With r2SCAN, we obtain for cadmium(II) chloride (CdCl2) (I-42d) a calculated bandgap of 3.69 eV. Measurements on CdCl2 (R-3m) find a band gap of 6.4 eV (single crystal, near-normal-incidence reflectance).